{"formula": "ordered Ge0.5Si0.5", "sg": "R-3m", "xc": "hybrid DFT (HSE06)", "calculated smallest direct band-gap energy Eg,dir [eV]": 1.19, "calculated band gap with SOC [eV]": 0.86, "experiment": "Ge0.5Si0.5 (alloy, amorphous): optical gap = 1.45 eV (film, hydrogenated a-Si,Ge:H, about 50 at.% Ge, glow discharge, Tauc plot)"}
{"formula": "K2PdSnSe4", "sg": "I4/mcm", "case": "elements: metals", "xc": "DFT (r2SCAN)", "minimum anti-site pair energy [eV]": 2.33}
{"formula": "Co-Ni-Ga compound CoNi8Ga3", "sg": "C2/m", "xc": "DFT (r2SCAN)", "density [g/cm3]": 9.16, "formation energy with respect to competing phases [meV atom⁻¹]": 27, "atomisation energy per atom [eV per atom]": 4.45, "density of states at the Fermi energy [per eV per atom]": 0.61}
{"formula": "scandium hafnium tantalum carbide (Sc2Hf5Ta3C10)", "sg": "R-3m", "xc": "DFT (r2SCAN)", "enthalpy of formation [eV per atom]": -0.95}
{"formula": "CoNiAl2", "sg": "Fm-3m", "case": "(331) surface", "xc": "DFT (r2SCAN)", "surface energy γ [J m-2]": 2.36}
{"formula": "Ta27Se8S4", "sg": "C2/m", "xc": "DFT (r2SCAN)", "magnetic moment per atom [Bohr magnetons per atom]": 0.00}
{"formula": "orthorhombic yttrium molybdate", "sg": "Pbcn", "xc": "DFT-PBEsol", "atomic volume [A^3/atom]": 20.9, "experiment": "Y2Mo3O12 (P-421m): volume = 16.54 Å³/atom (293 K, diffraction)"}
{"formula": "C14 Co3W2Si", "case": "(20-23) surface", "xc": "DFT (r2SCAN)", "surface energy γ [J m-2]": 3.11}
{"formula": "Mg4Sc5In3S16", "sg": "P2", "case": "(010) surface", "xc": "r2SCAN+rVV10", "remark": "may be polar", "surface energy γ [J m-2]": 0.90}
{"formula": "Hf-Pt compound HfPt2", "sg": "I4/mmm", "xc": "DFT (r2SCAN)", "density [g/cm3]": 18.33, "formation energy with respect to competing phases [meV atom⁻¹]": 69, "atomisation energy per atom [eV per atom]": 7.02, "density of states at the Fermi energy [per eV per atom]": 0.51}
{"formula": "K2HfO3", "sg": "P63/mcm", "xc": "hybrid DFT (HSE06)", "calculated band-gap energy [eV]": 5.79}
{"formula": "Sc4Se3SCl4", "sg": "P2/c", "xc": "r2SCAN+D4", "atomic volume [A^3/atom]": 24.5}
{"formula": "La4TlKO4Te3", "sg": "P4/mmm", "xc": "DFT (r2SCAN)", "Wulff shape elongation": 1, "degree of flatness of the equilibrium particle shape": 5.83, "percentage of total facet area from the dominant form in the equilibrium morphology [%]": 73, "weighted surface energy of the Wulff shape [J m-2]": 0.29, "formation energy E_f of 5 nm NPs [eV per atom]": -2.587, "sphericity of the Wulff shape": 0.58}
{"formula": "corundum-type Ta2Mg4O9", "case": "(10-12) surface", "xc": "DFT (r2SCAN)", "ionisation potential from a semi-local functional [eV]": 7.47, "electron affinity Eea calculated with a semilocal XC functional [eV]": 2.62}
{"formula": "two-layer pseudowollastonite (CaSiO3)", "sg": "C2/c", "xc": "SCAN", "magnetic moment per atom [Bohr magnetons per atom]": 0.00}
{"formula": "Pb2Ba2As2O", "sg": "R-3m", "xc": "vdW-DF3-opt2", "vacuum potential step across an isolated monolayer [eV]": 0.00}